Calculations on AuInTe4 in C2/m with SevenNet-0 (machine-learned potential) yield a mean atomic volume of 30.1 Å^3/atom.
With r²SCAN+rVV10, we obtain for NaInSe2 in P-3m1 a mean atomic volume of 23.8 Å^3/atom. In experiments on NaInSe2 (R-3m), the volume is 23.79 Å³/atom (diffraction).
Calculations on BaTaNbO6 in Cm (uniaxial [001] strain of +0.75%) with LDA yield a mean atomic volume of 15.1 Å^3/atom.
With r²SCAN+rVV10, we obtain for Zn6HgS6Se in R3m a mean atomic volume of 20.6 Å^3/atom.
Calculations on In2Al2NP3 in Pmm2 (-3% uniaxial strain along [010]) with GFN1-xTB (tight binding) yield a mean atomic volume of 20.9 Å^3/atom.
Calculations on Zn4Si in I4/m with BLYP yield a mean atomic volume of 16.8 Å^3/atom.
With PBEsol, we obtain for silver lanthanum molybdate (LaAgMo2O8) in I-4 ((001) plane strained biaxially by -1.5%) a mean atomic volume of 13.4 Å^3/atom.
Calculations on Al2N in R-3m with r²SCAN+D3(BJ) yield a mean atomic volume of 10.7 Å^3/atom.
Calculations on ordered Mg3Al0.5In0.5 in P4/mmm with PET-OMat-S (machine-learned potential) yield a mean atomic volume of 21.8 Å^3/atom.
Calculations on Ga2Al3N5 in I4/mmm (at 6 GPa) with r2SCAN yield a mean atomic volume of 8.5 Å^3/atom.
Calculations on Bi2LuO4F in C2/m with r2SCAN yield a mean atomic volume of 14.4 Å^3/atom.
Calculations on RbNaTiO3 in Cmcm with r²SCANh yield a mean atomic volume of 14.8 Å^3/atom.